1. Ag5O6PbSn [P312], [11-20] axis strained uniaxially by -0.75%: MACE-MPA-0 (machine-learned potential) atomic volume 15 Å3/atom
2. S2SnZn [P4mm], at 2 GPa: PBE+D3(BJ) atomic volume 21 Å3/atom
3. β-Ge3N4 [P63/m]: DFT-PBE elastic modulus C33 385.2 GPa, elastic modulus C44 65.64 GPa, VRH Poisson's ratio 0.303, Vickers hardness (empirical model) 11.91 GPa, polycrystalline longitudinal sound velocity 7.399 km/s, polycrystalline shear wave velocity 3.930 km/s [measured: Ge3N4 (Fd-3m): Vickers hardness 25 GPa (load 5 N)]
4. D022 Ni3V [I4/mmm], [001] axis strained by +1%, remaining dimensions unchanged: DFT-PBEsol electronic density of states near the Fermi level (within about 0.2 eV) 0.675 states/eV per atom, ⟨v_F⟩ 2.711 10⁵ m/s, ΔE vs. the undeformed cell 1.167 meV/atom, uniaxial stress (+ tensile, − compressive) 3.447 GPa
5. AlGa6Sb7 [R3]: SevenNet-l3i5 (machine-learned potential) atomic volume 30 Å3/atom
6. Li2SrTa2O7 [I4/mmm], +1.2% biaxial strain in the (001) plane: DFT-PBE computed minimum direct band gap 2.607 eV [measured: Li2SrTa2O7 (Cmcm): optical gap 3.9 eV (roughly, at an unstated temperature, by diffuse reflectance, on a powder)]
7. La3N3O4Si2 [Immm], +2.25% biaxial strain parallel to (001): DFT-PBE conduction-band effective mass 0.51 m_e
8. calcite-type CFeO3, [1-100] axis strained uniaxially by -1.5%: DFT-r2SCAN length of lattice vector a 4.659 Å, unit cell dimension c 15.08 Å, mass per unit volume 4.029 g/cm3, average nearest-neighbor distance ⟨d_NN⟩ 1.455 Å, shortest bond length from O to its first coordination sphere 1.290 Å, d_max from O to its first coordination shell 1.291 Å [measured: unstrained CFeO3 (R-3c): a = 4.687, c = 15.383 Å (diffraction); unstrained CFeO3 (siderite, R-3c): density 3.89 g/cm³]
9. BeTe4Zn3 [P3m1]: DFT (LDA) computed band gap 1.6 eV
10. CoAuAs4 [C2/m]: rev-vdW-DF2 formation energy 0.1 eV/atom
11. cubic Laves phase LuAl2 [Fd-3m]: MS2 electronic density of states near the Fermi level (within about 0.2 eV) 0.571 states/eV per atom
12. ordered GaP0.5As0.5 [P3m1], -2% biaxial strain parallel to (10-10): GFN1-xTB (tight binding) ΔE vs. the undeformed cell 7.664 meV/atom, mean biaxial stress (tension positive) -2.712 GPa